| Crystal | Space group | Method | Volume [Å³/atom] | measured |
|---|---|---|---|---|
| Ca$_3$GaSn$_{12}$ | P4/mmm | r2SCAN | 26.4 | - |
| ScCuGa | P6$_3$/mmc | r2SCAN | 16.4 | - |
| double perovskite Ca$_2$CrMoO$_6$ | - | r2SCAN+U | 11.3 | - |
| LaMn$_2$C$_2$ | I4/mmm | r2SCAN | 13.0 | - |
| V$_2$FePt | P4/mmm | r2SCAN | 13.7 | - |
| PrRuSi | P4/nmm | r2SCAN | 21.0 | volume 20.15 Å³/atom (diffraction) |
| Np$_3$CmO$_8$ | R$\bar{3}$m | r2SCAN | 13.3 | - |
| NaFeHfS$_3$ | P$\bar{1}$ | r2SCAN | 20.0 | - |
| Cs$_2$TiO(P$_2$O$_7$) | P2$_1$2$_1$2$_1$ | r2SCAN | 18.0 | volume 17.94 Å³/atom (diffraction) |
| La$_2$AgZn$_2$ | C2/m | r2SCAN | 24.9 | - |
| LuNiH4 | Cmcm | r2SCAN | 7.7 | - |
| Li$_2$LaAlH$_8$ | P$\bar{1}$ | r2SCAN | 9.7 | - |
| Pd$_4$AuIn | C2/m | r2SCAN | 16.0 | - |
| Hf3Rh2CuZn3 | P-62m | r2SCAN | 16.2 | - |
| Ca$_8$In$_2$Ge | C2/m | r2SCAN | 32.2 | - |
| Ca$_2$La$_3$Pd$_2$ | C2/m | r2SCAN | 31.9 | - |
| Rb3MgH5 | I4/mcm | r2SCAN | 21.2 | Rb3MgH5 (P4/ncc): volume 22.23 Å³/atom (diffraction) |
| C$_{21}$H$_{16}$ClNO | P$\bar{1}$ | r2SCAN+rVV10 | 9.9 | - |
| Ca$_4$NpN$_5$ | I4/m | r2SCAN | 14.6 | - |
| Sc$_2$Co$_3$Ga | P6$_3$/mmc | r2SCAN | 14.5 | - |
| Gd$_3$Co | Pnma | r2SCAN | 26.7 | volume 26.57 Å³/atom (diffraction) |
| La$_4$Mg$_5$Co$_2$ | P2/m | r2SCAN | 27.0 | - |
| CsHSeO4 | P21/c | r2SCAN | 17.7 | - |
| AgPS$_2$ | C2/c | r2SCAN | 22.3 | - |
| ordered Au$_2$In$_{0.5}$Ga$_{0.5}$Sn | Imma | r2SCAN | 22.0 | - |
| Cs$_2$Tm$_2$HfTe$_6$ | C2/m | r2SCAN+rVV10 | 39.1 | - |
| Ir$_4$ZnAl$_3$ | R$\bar{3}$m | r2SCAN | 13.4 | - |
| D03 CrFe$_3$ | - | r2SCAN | 11.9 | - |
| Rb3TaTe2S2 | Fmm2 | r2SCAN+rVV10 | 37.6 | - |
| Cs$_3$Pb$_2$Cl$_4$F$_3$ | Imm2 | r2SCAN+rVV10 | 31.1 | - |
| La$_4$PtIn | F$\bar{4}$3m | r2SCAN | 31.3 | - |
| Mg$_6$Ga$_5$Sn | Immm | r2SCAN | 19.3 | - |